Formula	Space group	Case	observed	Functional	Cell volume per atom [Å³/atom]
PdIr₃Ge₂Si₂	Pm	-	-	r²SCAN	15.1
zinc-blende gallium nitride	-	at 2 GPa	GaN (P63mc) at ambient pressure: volume 11.52 Å³/atom (diffraction)	Tersoff (force field)	11.3